First-principles data

Task: estimate the PBE result for C15 HfW2 (No. 227).
Answer: magnetic moment per atom 0.0 μB/atom

Task: estimate the r2SCAN result for Ba-122 (No. 139).
Answer: magnetic moment per atom 0.0 μB/atom

Q: What does r2SCAN give for CoNi (R-3m)?
A: The magnetic moment per atom is 1.3 μB/atom.
In the lab, CoNi (alloy, Fm-3m) shows a saturation moment per atom of 1.235 μB (magnetic induction).

Task: estimate the r²SCAN+rVV10 result for NaTl2GaF6 (No. 225).
Answer: magnetic moment per atom 0.0 μB/atom

Q: What does r²SCAN+U give for Rb2FeF5 (No. 123)?
A: The magnetic moment per atom is 0.0 μB/atom.

Task: estimate the r2SCAN result for HfCo3B2 (No. 191).
Answer: magnetic moment per atom 0.0 μB/atom

Q: What does PBE give for RhZrTe (No. 216)?
A: The magnetic moment per atom is 0.0 μB/atom.

Q: What does r²SCAN+rVV10 give for CsLu3O5 (No. 187)?
A: The magnetic moment per atom is 0.0 μB/atom.